First-principles data

## Cu2MgIn2S5 [Cm]
DFT-r2SCAN results
shear modulus of elasticity: 25 GPa
tensile modulus: 67 GPa

## Nb3MnC [Cm]
DFT-r2SCAN results
shear modulus of elasticity: 61 GPa
tensile modulus: 161 GPa

## MgGaAsPo [R3m]
DFT-r2SCAN results
shear modulus of elasticity: 22 GPa
tensile modulus: 56 GPa

## CaIrO4 [Pbcn]
DFT-r2SCAN results
shear modulus of elasticity: 36 GPa
tensile modulus: 96 GPa

## β-Mg2Si
r2SCAN+rVV10 results
shear modulus of elasticity: 52 GPa
tensile modulus: 120 GPa
measured: shear modulus = 47.6 GPa (single crystal, isotropic average of measured single-crystal elastic constants), Young's modulus = 120 GPa (antifluorite)

## Ba2SbI [R-3m]
DFT-r2SCAN results
shear modulus of elasticity: 13 GPa
tensile modulus: 32 GPa

## tetragonal NiCr2O4
r2SCAN+U results
shear modulus of elasticity: 64 GPa
tensile modulus: 173 GPa

## Mg3Ni2Fe7O15F [R3m]
DFT-r2SCAN results
shear modulus of elasticity: 64 GPa
tensile modulus: 169 GPa